* Sr4Bi2O in I4/mmm: SCAN volume 31.1 Å³ per atom
* B2CuO4 in I-4: r2SCAN+U ΔH_f -2.10 eV per atom
* orthorhombic CuGeO3: r2SCAN+U volume 12.1 Å³ per atom [measured: volume 11.98 Å³/atom (diffraction)]
* B2SO6 in I4/m: r2SCAN+rVV10 magnetization M 0.00 μB per atom
* AgInSSe in I2_12_12_1: r2SCANh computed minimum direct energy gap 1.25 eV, crystallographic density D_x 5.30 g/cm3, formation energy with respect to competing phases 3 meV atom⁻¹
* F5KMg2S2Sr2 in I4/mmm: r2SCAN+rVV10 ΔH_f -3.26 eV per atom
* BaCa2Sn3 in Cmcm: r2SCAN meta-GGA crystallographic density D_x 4.75 g/cm3, crystal binding energy relative to isolated atoms 3.42 eV per atom, electronic DOS g(E_F) 0.392 per eV per atom
* AlCaCuLi (311) in F-43m: DFT (PBEsol) (remark: perhaps lowered by a distortion) surface energy 0.81 J m⁻²
* KMg3SbTe2 in P6_3/mmc: r2SCAN meta-GGA magnetization M 0.00 μB per atom
* Hf2LaN4 in P2_1/c, spin-restricted: r2SCAN meta-GGA crystallographic density D_x 9.50 g/cm3, crystal binding energy relative to isolated atoms 6.71 eV per atom
* Ag2GdIr2LiO24S6 in Cc: r2SCAN meta-GGA compression modulus 64 GPa
* Ca2PbTiSi2O10 in P-1: HSE06 hybrid DFT computed electronic band gap 3.91 eV
* MoO3 in Fdd2: r2SCAN meta-GGA crystallographic density D_x 3.96 g/cm3, formation energy with respect to competing phases 91 meV atom⁻¹, crystal binding energy relative to isolated atoms 5.52 eV per atom [measured: MoO3 (molybdite, orthorhombic, Pnma): density 4.692 g/cm³ (294 K); MoO3 (rhombic, Pnma): cohesive energy 5.5367 eV per atom (0 K)]
* Al3CuPr in I4mm: r2SCAN meta-GGA crystallographic density D_x 4.96 g/cm3, formation energy with respect to competing phases -28 meV atom⁻¹, electronic DOS g(E_F) 0.25 per eV per atom
* Na3GaAs2 in Ibam: r2SCAN meta-GGA ΔH_f -0.57 eV per atom
* K2MnBAsO6 in P21: r2SCAN+U magnetization M 0.00 μB per atom
* As3BN in P1: r2SCAN meta-GGA crystallographic density D_x 3.64 g/cm3, formation energy with respect to competing phases 32 meV atom⁻¹, crystal binding energy relative to isolated atoms 4.44 eV per atom
* C2Hf8N8Sr in Cmcm: r2SCAN meta-GGA crystallographic density D_x 11.42 g/cm3, formation energy with respect to competing phases 9 meV atom⁻¹, crystal binding energy relative to isolated atoms 7.34 eV per atom, electronic DOS g(E_F) 0.12 per eV per atom
* Au5Ca6 in Immm: r2SCAN meta-GGA volume 25.5 Å³ per atom
* YNi3Zn9 in C2/m: r2SCAN meta-GGA ΔH_f -0.29 eV per atom
* CdHg2STe2 (310) in Cmc2_1: r2SCAN+rVV10 surface energy 0.28 J m⁻²
* SbTe2Tl in R-3m: r2SCAN+rVV10 magnetization M 0.00 μB per atom
* ScIn3Se6 in R3: DD-RSH-CAM with spin-orbit coupling computed electronic band gap 1.35 eV
* Ag6Be3MoSiSnTe12 in Cm: HSE06 hybrid DFT computed electronic band gap 0.20 eV